In4SbAs3 (P-43m) | RPBE (remark: doubtful; without LO-TO splitting) | top zone-centre optical mode: 183 cm⁻¹
hafnium germanate (HfGeO4) (Cmmm), sheared by +3.6% between the [001] and [100] axes | MACE-MPA-0+D3(BJ) (machine-learned potential) (remark: without LO-TO splitting) | top zone-centre optical mode: 783 cm⁻¹
Li6CdCl8 (Fm-3m) | MACE-MPA-0 (machine-learned potential) (remark: without LO-TO splitting) | top zone-centre optical mode: 379 cm⁻¹
2H-silicon carbide (P63mc), biaxially strained by -1.5% in the (0001) plane | GGA-PBEsol (remark: without LO-TO splitting) | top zone-centre optical mode: 842 cm⁻¹ [lab value: unstrained SiC (3-layer polytype, F-43m): highest zone-centre phonon 795 cm⁻¹ (Raman)]
RhNiAl2 (P4/mmm), +1.2% uniaxial strain along [001] | MACE-MPA-0 (machine-learned potential) (remark: without LO-TO splitting) | top zone-centre optical mode: 358 cm⁻¹
Ti2GaAl (Cmmm) | GGA-PBEsol (remark: without LO-TO splitting) | top zone-centre optical mode: 347 cm⁻¹
FeCoPd (P3m1) | MACE-MPA-0 (machine-learned potential) (remark: without LO-TO splitting) | top zone-centre optical mode: 240 cm⁻¹
orthorhombic indium monosulfide | GGA-PBEsol (remark: without LO-TO splitting) | top zone-centre optical mode: 318 cm⁻¹ [lab value: highest zone-centre phonon 317.6 cm⁻¹ (single crystal, 300 K, Raman scattering)]